First-principles data

GGA-PBE gives LaSO (Cmce) (remark: doubtful) a harmonic mean of the directional hole effective masses of 0.904 m_0.
GGA-PBEsol gives ScGaO3 (C2/m) (remark: doubtful) a harmonic mean of the directional hole effective masses of 1.348 m_0.
rev-vdW-DF2 predicts that GeBi4Te7 (P-3m1) has a harmonic mean of the directional hole effective masses of 0.084 m_0.
GGA-PBE gives InGaAl2Sb4 (P1) (P1 order with 58% unlike pairs) (remark: doubtful: the gap is so narrow that the bands may be inverted) a harmonic mean of the directional hole effective masses of 0.058 m_0.
PBE+D3 predicts that CsBa2PI2 (P-6m2) (+1.12% shear strain between [0001] and [11-20]) (remark: doubtful) has a harmonic mean of the directional hole effective masses of 5.563 m_0.
PBE+D3(BJ) gives MoSeTe (R3m) (+1.5% shear strain between [1-100] and [0001]) a harmonic mean of the directional hole effective masses of 1.053 m_0, a strain energy of 0.434 meV/atom and a shearing stress (τ) of 0.436 GPa.
optB88-vdW gives KH2PO3S (Cm) (+0.5% biaxial strain in the (010) plane) (remark: doubtful) a harmonic mean of the directional hole effective masses of 6.189 m_0.
optB88-vdW gives diphosphorus pentaselenide (Fdd2) (remark: doubtful: the gap is so narrow that the bands may be inverted) a harmonic mean of the directional hole effective masses of 0.960 m_0.
As measured, CrSiTe3 (R-3) has an ordered moment of 2.8 μB (rhombohedral van der Waals layered, single crystal, for Cr, 2 K, isothermal magnetization). rev-vdW-DF2 gives chromium silicon tritelluride (R-3) a harmonic mean of the directional hole effective masses of 0.363 m_0 and a largest local magnetic moment (spin contribution) of 3.020 μ_B.
GGA-PBE gives Ge2HfZrO6 (P4/mmm) (remark: doubtful) a harmonic mean of the directional hole effective masses of 1.665 m_0.
GGA-PBE gives InGaAl2O6 (Cm) (+0.5% uniaxial strain along [100]) (remark: doubtful) a harmonic mean of the directional hole effective masses of 3.797 m_0.
GGA-PBEsol predicts that Mg5Zn2O7 (C2/m) (+3% uniaxial strain along [010]) has a harmonic mean of the directional hole effective masses of 2.172 m_0, a strain energy of 5.080 meV/atom and a stress along the uniaxial loading direction (positive for tension) of 5.476 GPa.
GGA-PBEsol predicts that InScZnO4 (R3m) has a harmonic mean of the directional hole effective masses of 1.891 m_0.
SCAN predicts that Ti4Pt3NiGe4 (R3m) has a harmonic mean of the directional hole effective masses of 0.752 m_0.
optB88-vdW gives SiSn (R3m) (remark: doubtful: the gap is so narrow that the bands may be inverted) a harmonic mean of the directional hole effective masses of 0.052 m_0.
RPBE predicts that Ag3ClBr2 (P-3m1) (remark: doubtful) has a harmonic mean of the directional hole effective masses of 0.731 m_0.
GGA-PBE predicts that YScAlN3 (P3m1) (+0.8% uniaxial strain along [1-100]) has a harmonic mean of the directional hole effective masses of 0.430 m_0, a strain energy of 0.518 meV/atom and a stress along the uniaxial loading direction (positive for tension) of 1.918 GPa.
LAK predicts that Al2B4N3As3 (Amm2) (on the lattice of Al2B4N3P3) has a harmonic mean of the directional hole effective masses of 0.538 m_0.
In experiments on unstrained MgCr2O4 (Fd-3m), the ordered moment is 2.63 μB (for Cr, 4.2 K). SCAN predicts that spinel magnesium chromite (-2.4% uniaxial strain along [111]) (remark: not the ground state) has a harmonic mean of the directional hole effective masses of 2.945 m_0, a largest local magnetic moment (spin contribution) of 2.863 μ_B, a strain energy of 5.068 meV/atom and a stress along the uniaxial loading direction (positive for tension) of -6.622 GPa.
GGA-PBEsol gives TiSiC2 (P3m1) (-2.4% uniaxial strain along [11-20]) (remark: doubtful) a harmonic mean of the directional hole effective masses of 0.753 m_0.
GGA-PBEsol predicts that Al2BP3 (P3m1) has a harmonic mean of the directional hole effective masses of 0.340 m_0.
rSCAN gives ScBN2 (R3m) (on the lattice of InBN2) a harmonic mean of the directional hole effective masses of 0.677 m_0.
r²SCAN predicts that NaLi3H8N4 (C2) (at 3 GPa) (remark: doubtful) has a harmonic mean of the directional hole effective masses of 3.176 m_0.
GGA-PBEsol predicts that GeC3O8 (C2) (+2% uniaxial strain along [100]) has a harmonic mean of the directional hole effective masses of 2.008 m_0, a strain energy of 1.213 meV/atom and a stress along the uniaxial loading direction (positive for tension) of 2.560 GPa.
GGA-PBE predicts that 2H-copper scandium oxide (P6_3/mmc) (-1% biaxial strain in the (0001) plane) (remark: doubtful) has a harmonic mean of the directional hole effective masses of 1.960 m_0.
Measurements on unstrained AlSb (F-43m) find a hole mass of 0.39 m_e. GGA-PBE predicts that zinc-blende aluminium antimonide (+1% biaxial strain in the (001) plane) has a harmonic mean of the directional hole effective masses of 0.155 m_0, a strain energy of 1.451 meV/atom and a mean biaxial stress (tension positive) of 0.760 GPa.
GGA-PBEsol predicts that AgLuS2 (R-3m) has a harmonic mean of the directional hole effective masses of 0.312 m_0, an arithmetic mean of the Voigt and Reuss shear moduli of 17.19 GPa, a VRH-averaged elastic modulus E of 48.14 GPa, an elastic tensor component C11 of 144.6 GPa and an elastic tensor component C12 of 61.30 GPa.
LDA gives orthorhombic Ag2SO4 (Fddd) a harmonic mean of the directional hole effective masses of 1.248 m_0.
WC predicts that Ga2BP3 (Imm2) has a harmonic mean of the directional hole effective masses of 0.235 m_0.
GGA-PBEsol gives pyrite-type CdSe2 (Pa-3) (+1% biaxial strain in the (001) plane) a harmonic mean of the directional hole effective masses of 0.383 m_0, a strain energy of 0.920 meV/atom and a mean biaxial stress (tension positive) of 0.684 GPa.
mBJ predicts that HfZrGeSnO8 (I-4) (remark: doubtful) has a harmonic mean of the directional hole effective masses of 3.528 m_0.
GGA-PBEsol predicts that BaSnS2 (P21/c) (-1% uniaxial strain along [010]) has a harmonic mean of the directional hole effective masses of 0.408 m_0, a strain energy of 0.374 meV/atom and a stress along the uniaxial loading direction (positive for tension) of -0.434 GPa.